Calculated properties

Task: estimate the PBE+D3 result for a 2D slab of ε-GaSe (1-layer slab).
Answer: conduction-band effective mass 0.16 m₀

Q: What does PBE give for ordered Ta$_{0.5}$Nb$_{0.5}$P in P$\bar{6}$m2, #187?
A: The volume per atom is 19 Å^3/atom.

Q: What does PBE give for TaNb$_{2}$CN$_{2}$(010) surface in Imm2, #44 (t$_{film}$ = 6.6 Å)?
A: The computed energy band gap is 0.0 eV.

Q: What does PET-OMAD-S (machine-learned potential) give for the (100) surface plane of indium gallium phosphide InGa$_{2}$P$_{3}$ in I$\bar{4}$m2, #119 (t$_{film}$ = 3.9 Å)?
A: The specific surface energy is 0.7 J m-2.

Task: estimate the PBE+D3(BJ) result for a sheet of ZrTe2 in P-3m1 (3 layers).
Answer: E$_{vac}$ − E$_{F}$ 4.9 eV

Task: estimate the PBE+D3(BJ) result for Cl substituting for Se (next to 3 Nb) in NbWS2Se2 in P3m1 (12.5% Cl).
Answer: DOS within ~0.4 eV of E$_{F}$ 0.296 states/eV per atom

Q: What does LDA give for a sheet of W2Mo2Se7Te in Pm (1 layer) (remark: doubtful)?
A: The VBM depth below vacuum is 5.5 eV.

As measured, LaOF (R-3m) has a formation enthalpy of -1211 kJ/mol, or -4.184 eV/atom (powder, 298 K, oxide melt drop solution calorimetry).
Task: estimate the PBEsol result for rhombohedral LaOF in R-3m.
Answer: enthalpy of formation -3.9 eV atom⁻¹

Q: What does LDA give for a neutral V$_{As}$ center (next to 3 Al and 1 Ga) in GaAl$_{3}$PAs$_{3}$ in Pm, #6 (supercell of 32 atoms) (remark: doubtful)?
A: The net spin magnetic moment per cell is 0.125 Bohr magnetons and the largest on-site spin moment is 0.029 Bohr magnetons.

Task: estimate the PBEsol+U result for the (111) surface of Cu2O in Pn-3m (4.9 Å film) (remark: doubtful: it includes the strain energy of another functional's geometry).
Answer: specific surface energy 1.0 J m-2

Q: What does PBEsol give for Na substituting for Zr in ZrTiMoSi6 in P2 (1 in 4)?
A: The lattice parameter a is 4.738 Å, the lattice parameter b is 6.604 Å, the c is 4.762 Å, the average nearest-neighbor distance at the 10-coordinate dopant site is 2.729 Å and the relative change in volume per atom is -0.035 %.

Task: estimate the PBE0@PBE result for the (010) surface of SiGe2N4 in P21/m (4.5 Å film).
Answer: computed energy band gap 2.4 eV

Q: What does PBEsol give for a neutral V$_{Al}$ center (next to 1 As and 3 P) in ordered AlP$_{0.5}$As$_{0.5}$ in R3m, #160 (relative to the pure elements, supercell of 28 atoms)?
A: The E$_{f}$ is 4.9 eV.

Task: estimate the HSEsol result for a N$_{O}$ center (site 3 of 5) in In$_{2}$PO$_{5}$ in P$\bar{1}$, #2 (1 out of 20).
Answer: computed E$_{LUMO}$ − E$_{HOMO}$ 1.249 eV, net spin magnetic moment per cell 1 Bohr magnetons and largest on-site spin moment 0.072 Bohr magnetons

Task: estimate the PBE0@PBE result for the (11-20) surface of InAl2BP4 in P3m1 (3.8 Å film).
Answer: CBM depth below vacuum 3.2 eV

Task: estimate the MACE-MPA-0 (machine-learned potential) result for Fe$_{5}$Ni$_{2}$ intermetallic in C2/m, #12.
Answer: enthalpy of formation 0.1 eV atom⁻¹

Q: What does rVV10 give for Sn substituting for Sb in ScGeSbTe4 in R3m (1 in 4)?
A: The DOS within ~0.4 eV of E$_{F}$ is 0.134 states/eV per atom.

Q: What does rev-vdW-DF2 give for a neutral V$_{W}$ center (site 2 of 2) in ordered W$_{0.75}$Mo$_{0.25}$Se$_{2}$ in P$\bar{6}$m2, #187 (supercell of 36 atoms) (remark: doubtful)?
A: The net spin magnetic moment per cell is 0.425 Bohr magnetons and the largest on-site spin moment is 0.039 Bohr magnetons.

Q: What does PBE+D3 give for a Si$_{P}$ center (next to 2 Al and 2 Ga) in ordered Ga$_{0.375}$Al$_{0.625}$P in P3m1, #156 (1 out of 16) (remark: doubtful: it includes the strain energy of another functional's geometry)?
A: The ΔE$_{sub}$ is 2.2 eV.

As measured, Nb (Im-3m) has a vacancy formation energy of 2.65 eV (by positron annihilation).
Q: What does PBE give for a neutral V$_{Nb}$ center in Nb (relative to the pure elements, supercell of 32 atoms)?
A: The E$_{f}$ is 2.5 eV.

Task: estimate the PBE result for a Cl$_{O}$ center in ordered Mg$_{0.25}$Zn$_{0.75}$O in I222, #23 (-1.5% biaxial strain in the (100) plane, 1/16 doping).
Answer: lattice parameter a 4.545 Å, lattice parameter b 4.879 Å, c 9.087 Å, average nearest-neighbor distance at the 4-coordinate dopant site 2.397 Å and relative change in volume per atom 3.529 %

Q: What does PBE+D3(BJ) give for a 2D slab of ordered Mg$_{0.5}$Cd$_{0.5}$Cl$_{2}$ in C2/m, #12 (1-layer slab)?
A: The energy of cleavage is 0.2 J m-2.

Q: What does PBEsol give for the (11$\bar{2}$0) surface plane of iron platinum silicide FePtSi$_{4}$ in R$\bar{3}$m, #166 (t$_{film}$ = 7.6 Å) (remark: doubtful)?
A: The DOS within ~0.2 eV of E$_{F}$ is 0.517 states/eV per atom.

Task: estimate the PBEsol result for Si substituting for N (next to 4 Ga) in Ga2AlN2As in P3m1 (1 in 8).
Answer: ΔE$_{sub}$ 1.8 eV